compound  space group  system  theory  remark  result  expt.
Ge2 Pb1 Si5  Cm, No. 8  lattice parameters set to Sn<sub>2</sub>PbSi<sub>5</sub> values  HSE06  -  calculated band gap 0.31 eV  -
Bi2 Mg2 Sr1  I4/mmm, No. 139  -  r²SCAN  without LO-TO splitting  highest zone-center phonon frequency 251 cm⁻¹  -
Cu1 Rh2 Zr3  P4/mmm, No. 123  -  PET-MAD-S 1.6 (machine-learned potential)  -  volume 17.6 Å³ per atom  -
Al1 F6 Na1 Tl2  Fm-3m, No. 225  -  PBEsol  -  static dielectric constant 16.6  -
H1 Li1 Te1  Ama2, No. 40  -  HSE06  -  lowest optical phonon at the zone centre (negative if imaginary) 57.08 cm⁻¹  -
Ba1 Rb2 Sn2 Te4  C2/m, No. 12  -  PBEsol  without LO-TO splitting  highest zone-center phonon frequency 159 cm⁻¹  -
Cu2ZnSnS4  I-42m  -  PET-OMat-S (machine-learned potential)  -  volume 20.3 Å³ per atom  Cu2ZnSnS4 (I-4): volume 20.02 Å³/atom (293 K, diffraction)
ordered In<sub>0.875</sub>Al<sub>0.125</sub>  Fm-3m, No. 225  -  PET-MAD-S 1.6 (machine-learned potential)  -  volume 24.8 Å³ per atom  -
ordered In<sub>0.25</sub>Al<sub>0.75</sub>Sb<sub>0.5</sub>As<sub>0.5</sub>  R3m, No. 160  -  PBEsol  -  volume 27.3 Å³ per atom  -
Se1 Ta2  P4/nmm, No. 129  -  r2SCAN-L  -  density of states within about 0.2 eV of the Fermi level 0.633 states/eV per atom  -
Hf1 P2  P6/mmm, No. 191  -  HSE06  -  volume 16.0 Å³ per atom  -
C1 Ge2 Si5  I-4, No. 82  -  HSE06  -  volume 17.6 Å³ per atom  -